DFT results

| compound | symmetry | system | method | remark | result | measured |
|---|---|---|---|---|---|---|
| B1 C1 Co2 Rh2 Y4 | I4/mmm | under uniaxial strain of -0.5% in the [001] direction | SevenNet-l3i5 (machine-learned potential) | - | volume 18.1 Å³ per atom | - |
| calcium magnesium oxide (CaMgO₂) | Pmmn | - | PBEsol | - | mean electron mass 0.37 electron masses | - |
| vanadium(III) fluoride (VF₃) | Pm3̄m | parallel magnetic moments | PBEsol | - | net moment 0.50 μB per atom | - |
| Ca1 Ge2 S3 | P3̄m1 | - | PBEsol | - | calculated band gap 0.74 eV | - |
| Co3CuAl2 | P3m1 | at 6 GPa | optB86b-vdW | - | net moment 0.30 μB per atom | - |
| LiS | F-43m | - | RPA@r²SCAN | - | energy of formation -0.47 eV per atom | - |
| RaAs2O6 | P-31m | +2.4% uniaxial strain along [1-100], other dimensions held | PBEsol | - | energy relative to the unstrained cell 5.402 meV/atom; uniaxial stress, positive in tension 5.453 GPa | - |
| CO2 | Pbcn | at 4 GPa | SevenNet-0+D3(BJ) (machine-learned potential) | without LO-TO splitting | top optical phonon 2430 cm⁻¹ | CO2 (alpha-CO2 (cubic), Pa-3): highest zone-centre phonon = 2344 cm⁻¹ (film, 65 K, infrared transmission spectroscopy) |
| TcF6 | R-3 | at 4 GPa | rVV10 | - | density of states within about 0.2 eV of the Fermi level 1.547 states/eV per atom | - |
| Re1 S1 Te1 | F4̄3m | (111) in-plane biaxial strain of +3%, no out-of-plane cell relaxation | r²SCAN | - | mean distance to the nearest neighbour 2.509 Å; shortest distance from Re to its first shell of neighbours 2.333 Å; longest distance from Re to its first shell of neighbours 2.337 Å | - |
| B2 MnPd | - | -1.2% biaxial strain parallel to (001) | r²SCAN | not the ground state | net moment 2.31 μB per atom | - |
| vacancy-ordered double perovskite rubidium hexachlorostannate | - | - | PET-OMat-S (machine-learned potential) | - | volume 31.7 Å³ per atom | volume = 28.94 Å³/atom (diffraction) |